CdHg2STe2 (space group C222) by PBEsol → volume 27.7 Å³ per atom
yttrium sulfofluoride (space group Pnma) by r2SCAN → mean electronic relative permittivity 4.156, long-wavelength refractive index (mean over directions) 2.039
LuSc2N (space group R-3m) by r2SCAN → formation energy -0.99 eV per atom
Pb7Ge9 (space group P3m1) by PET-OMAD-S (machine-learned potential) → bulk modulus 41 GPa
Mg2PdNi (space group P4/mmm) by r2SCAN → lowest optical phonon at the zone centre (negative if imaginary) 114.1 cm⁻¹
RbMg4Sb3 (space group P4/mmm) by LC-ωPBE+SOC → elastic constant C33 37.27 GPa, elastic constant C44 5.69 GPa, Poisson's ratio (Hill average) 0.275, longitudinal speed of sound in a polycrystal 3.406 km/s, transverse speed of sound in a polycrystal 1.899 km/s, elastic Debye temperature 201.3 K
anti-Ruddlesden-Popper Ca4Sb2O by LDA → volume 23.9 Å³ per atom [observed: volume 25.53 Å³/atom (diffraction)]
strontium superoxide (space group P2/m) by LDA → formation energy -1.28 eV per atom
germanium(II) sulfide (space group P3m1) by HSE12s → computed band gap 0.97 eV [observed: GeS (orthorhombic): band gap 1.6 eV (indirect)]
W2Rh3Zn (space group P4/mmm) by r2SCAN → resistivity from phonons at 300 K (in the basal plane) 10.08 μΩ cm, resistivity from phonons at 300 K (along c) 12.64 μΩ cm, electron-phonon coupling constant λ 0.390, electrons' mean free path at 300 K 9.743 nm
Cs2SCl4IBr (space group I4mm) by PBEsol → static dielectric constant 9.4
ω-titanium, -1.5% uniaxial strain along [0001] by r2SCAN → lowest optical phonon at the zone centre (negative if imaginary) 147.9 cm⁻¹
InLaTe2 (space group R3m) by MACE-MPA-0 (machine-learned potential) → formation energy -1.07 eV per atom
WMoS2Se2 (space group P-6m2) by optB88-vdW → formation energy -0.82 eV per atom
Ta2PdSi2 (space group Immm) by PBEsol+DMFT → largest lasting moment of a d shell in the paramagnet 0.000 μB, largest instantaneous moment of a d shell 0.785 μB, mass enhancement of the quasiparticles 1.003
MoPbO2 (space group C2/m) by rVV10 → formation energy -1.27 eV per atom